Calculated properties

When KLiTe (space group P-6m2) is calculated with DFT (r2SCAN), the crystallographic density D_x is 3.008 g/cm³, the mean nearest-neighbour distance is 3.042 Å, the cell parameter a is 4.706 Å, the lattice parameter c is 4.998 Å and the ⟨d⟩ from the Te site to its 3 NNs is 2.717 Å.

We ran DFT (r2SCAN) on TiNbGeC (space group P63mc) and found that its crystallographic density D_x is 6.791 g/cm³, its mean nearest-neighbour distance is 2.292 Å, its cell parameter a is 3.122 Å, its lattice parameter c is 13.06 Å and its ⟨d⟩ from the Ge site to its 12 NNs is 2.935 Å.

When Cs4Sn3PbSb4 (space group P3m1) is calculated with hybrid DFT (HSE06), the crystallographic density D_x is 5.209 g/cm³, the mean nearest-neighbour distance is 3.224 Å, the cell parameter a is 9.102 Å, the lattice parameter c is 7.030 Å, the average distance d_avg from Sn to the 3 nearest atoms is 2.941 Å and the average distance d_avg from Pb to the 3 nearest atoms is 3.011 Å.

When PtRhCuAl3 (space group Pmm2) is calculated with DFT (r2SCAN), the crystallographic density D_x is 7.571 g/cm³, the mean nearest-neighbour distance is 2.466 Å, the cell parameter a is 3.994 Å, the unit-cell parameter b is 3.995 Å, the lattice parameter c is 6.082 Å and the ⟨d⟩ from the Rh site to its 10 NNs is 2.758 Å.

When Ti2Pt2TlSb (space group I-42d) is calculated with DFT (r2SCAN), the crystallographic density D_x is 11.21 g/cm³, the mean nearest-neighbour distance is 2.672 Å, the cell parameter a is 6.216 Å, the lattice parameter c is 12.46 Å and the ⟨d⟩ from the Tl site to its 4 NNs is 2.746 Å.

Experimentally, CuMgBi (F-43m) has a = 6.269 Å (cubic). We ran DFT (PBEsol) on half-Heusler CuMgBi (space group F-43m) and found that its crystallographic density D_x is 7.752 g/cm³, its mean nearest-neighbour distance is 2.743 Å, its cell parameter a is 6.336 Å and its ⟨d⟩ from the Mg site to its 4 NNs is 2.743 Å.

When LaTiGaGe2 (space group I-4m2) is calculated with DFT (r2SCAN), the crystallographic density D_x is 6.566 g/cm³, the mean nearest-neighbour distance is 2.740 Å, the cell parameter a is 4.076 Å, the lattice parameter c is 12.23 Å and the ⟨d⟩ from the Ga site to its 8 NNs is 2.753 Å.

We ran r2SCAN+D3(BJ) on InGaBr6 (space group C2) and found that its crystallographic density D_x is 4.659 g/cm³, its mean nearest-neighbour distance is 2.564 Å, its cell parameter a is 6.590 Å, its unit-cell parameter b is 11.42 Å, its lattice parameter c is 6.642 Å and its lattice parameter β (conventional cell) is 108.8 °.

When Pb2SrHf2O7 (space group I4/mmm) is calculated with hybrid DFT (HSE06), the crystallographic density D_x is 9.062 g/cm³, the mean nearest-neighbour distance is 2.181 Å, the cell parameter a is 4.121 Å, the lattice parameter c is 20.96 Å and the ⟨d⟩ from the Pb site to its 9 NNs is 2.828 Å.

We ran DFT (r2SCAN) on Pd2Ni3Sn2 (space group R-3m) and found that its crystallographic density D_x is 10.18 g/cm³, its mean nearest-neighbour distance is 2.567 Å, its cell parameter a is 4.263 Å, its lattice parameter c is 19.48 Å and its ⟨d⟩ from the Pd site to its 11 NNs is 2.793 Å.

When TaIrAuNi (space group I-4m2) is calculated with DFT (r2SCAN), the crystallographic density D_x is 17.78 g/cm³, the mean nearest-neighbour distance is 2.735 Å, the cell parameter a is 3.867 Å, the lattice parameter c is 7.853 Å and the ⟨d⟩ from the Au site to its 12 NNs is 2.749 Å.

When Ba2Sr2Cd4Si3Ge (space group I4mm) is calculated with DFT (r2SCAN), the crystallographic density D_x is 5.340 g/cm³, the mean nearest-neighbour distance is 3.014 Å, the cell parameter a is 6.503 Å, the lattice parameter c is 15.54 Å and the ⟨d⟩ from the Cd site to its 4 NNs is 2.852 Å.

When HfNiCuAl (space group F-43m) is calculated with DFT (r2SCAN), the crystallographic density D_x is 9.603 g/cm³, the mean nearest-neighbour distance is 2.640 Å, the cell parameter a is 6.097 Å and the ⟨d⟩ from the Hf site to its 8 NNs is 2.640 Å.

We ran DFT (r2SCAN) on RbIrTe2 (space group P-3m1) and found that its crystallographic density D_x is 7.456 g/cm³, its mean nearest-neighbour distance is 2.937 Å, its cell parameter a is 4.125 Å, its lattice parameter c is 8.055 Å and its ⟨d⟩ from the Rb site to its 8 NNs is 3.732 Å.

We ran DFT (r2SCAN) on CaIrRh (space group Imma) and found that its crystallographic density D_x is 10.50 g/cm³, its mean nearest-neighbour distance is 2.780 Å, its cell parameter a is 5.204 Å, its unit-cell parameter b is 5.362 Å, its lattice parameter c is 7.601 Å and its ⟨d⟩ from the Ca site to its 16 NNs is 3.150 Å.

We ran DFT (PBEsol) on CdHgSn2Se2 (space group Pm) and found that its crystallographic density D_x is 7.676 g/cm³, its mean nearest-neighbour distance is 2.838 Å, its average distance d_avg from Hg to the 6 nearest atoms is 3.012 Å and its average distance d_avg from Cd to the 6 nearest atoms is 2.959 Å.

We ran DFT (r2SCAN) on La4CSeS2 (space group P2/m) and found that its crystallographic density D_x is 5.806 g/cm³, its mean nearest-neighbour distance is 2.849 Å, its cell parameter a is 7.166 Å, its unit-cell parameter b is 4.112 Å, its lattice parameter c is 7.295 Å and its lattice parameter β (conventional cell) is 109.0 °.

We ran DFT (r2SCAN) on Hf3TiS8 (space group C2/m) and found that its crystallographic density D_x is 5.433 g/cm³, its mean nearest-neighbour distance is 2.462 Å, its cell parameter a is 11.42 Å, its unit-cell parameter b is 7.256 Å, its lattice parameter c is 6.198 Å and its lattice parameter β (conventional cell) is 90.21 °.

We ran DFT (r2SCAN) on Sn2SbAs5 (space group Fmm2) and found that its crystallographic density D_x is 6.262 g/cm³, its mean nearest-neighbour distance is 2.634 Å, its cell parameter a is 7.933 Å, its unit-cell parameter b is 11.24 Å, its lattice parameter c is 8.729 Å and its average distance d_avg from Sb to the 6 nearest atoms is 2.940 Å.

When GeO (space group P21/m) is calculated with rVV10, the crystallographic density D_x is 4.513 g/cm³, the mean nearest-neighbour distance is 1.997 Å, the cell parameter a is 3.576 Å, the unit-cell parameter b is 3.194 Å, the lattice parameter c is 5.713 Å and the lattice parameter β (conventional cell) is 92.07 °.

We ran DFT (r2SCAN) on Cd2Hg2SeSTe2 (space group Pm) and found that its crystallographic density D_x is 6.590 g/cm³, its mean nearest-neighbour distance is 2.663 Å, its cell parameter a is 6.257 Å, its unit-cell parameter b is 4.471 Å, its lattice parameter c is 8.937 Å and its lattice parameter β (conventional cell) is 90.14 °.

When Li2GeN2 (space group I4/mmm) is calculated with DFT (PBEsol), the crystallographic density D_x is 2.652 g/cm³, the mean nearest-neighbour distance is 1.839 Å, the cell parameter a is 3.722 Å, the lattice parameter c is 10.35 Å and the ⟨d⟩ from the Ge site to its 2 NNs is 1.686 Å.

We ran DFT (r2SCAN) on Hf4AsGaN2 (space group P-6m2) and found that its crystallographic density D_x is 11.99 g/cm³, its mean nearest-neighbour distance is 2.393 Å, its cell parameter a is 3.310 Å, its lattice parameter c is 12.94 Å and its ⟨d⟩ from the As site to its 12 NNs is 2.992 Å.

When GaAl3N4 (space group P-43m) (+1.5% biaxial strain in the (001) plane) is calculated with DFT (r2SCAN), the crystallographic density D_x is 3.974 g/cm³, the mean nearest-neighbour distance is 1.907 Å, the min. Al–1NN distance is 1.900 Å, the first-shell Al bond distance (max.) is 1.900 Å and the strain perpendicular to the (001) plane is -1.640 %.

We ran hybrid DFT (HSE06) on KRbH2F4 (space group I422) and found that its crystallographic density D_x is 2.800 g/cm³, its mean nearest-neighbour distance is 1.567 Å, its cell parameter a is 5.819 Å, its lattice parameter c is 7.094 Å and its ⟨d⟩ from the Rb site to its 8 NNs is 2.869 Å.

When LiLaNI (space group R3m) is calculated with DFT (PBEsol), the crystallographic density D_x is 5.165 g/cm³, the mean nearest-neighbour distance is 2.227 Å, the cell parameter a is 3.935 Å, the lattice parameter c is 20.62 Å and the ⟨d⟩ from the I site to its 3 NNs is 2.741 Å.

We ran DFT (r2SCAN) on Sb2Al2PAs3 (space group R3m) and found that its crystallographic density D_x is 4.164 g/cm³, its mean nearest-neighbour distance is 2.523 Å, its cell parameter a is 3.966 Å, its lattice parameter c is 48.59 Å and its ⟨d⟩ from the Sb site to its 4 NNs is 2.859 Å.

When TiV2RuN4 (space group P-3m1) is calculated with DFT (r2SCAN), the crystallographic density D_x is 7.001 g/cm³, the mean nearest-neighbour distance is 2.068 Å, the cell parameter a is 2.814 Å, the lattice parameter c is 10.61 Å and the ⟨d⟩ from the V site to its 6 NNs is 2.054 Å.

When Li2AgSn (Fm-3m) is measured, a = 6.565 Å (diffraction). When Li2AgSn (space group Fm-3m) is calculated with DFT (r2SCAN), the crystallographic density D_x is 5.859 g/cm³, the mean nearest-neighbour distance is 2.808 Å, the cell parameter a is 6.484 Å and the ⟨d⟩ from the Li site to its 8 NNs is 2.808 Å.

When In2SbGaAlAs5 (space group Cm) is calculated with DFT (PBEsol), the crystallographic density D_x is 5.180 g/cm³, the mean nearest-neighbour distance is 2.514 Å, the cell parameter a is 20.89 Å, the unit-cell parameter b is 4.186 Å, the lattice parameter c is 6.137 Å and the lattice parameter β (conventional cell) is 100.6 °.

When pyrite-type PtN2 (uniaxial strain ε = +1.5% along [001]) is calculated with DFT (r2SCAN), the crystallographic density D_x is 13.08 g/cm³, the mean nearest-neighbour distance is 1.639 Å, the min. N–1NN distance is 1.417 Å, the first-shell N bond distance (max.) is 1.417 Å and the average strain perpendicular to the loading direction is -0.161 %.

When In2SeS5 (space group P1) is calculated with r2SCAN+D3(BJ), the crystallographic density D_x is 3.790 g/cm³, the mean nearest-neighbour distance is 2.282 Å, the cell parameter a is 3.956 Å, the unit-cell parameter b is 6.690 Å, the lattice parameter c is 8.666 Å and the average distance d_avg from Se to the 2 nearest atoms is 2.242 Å.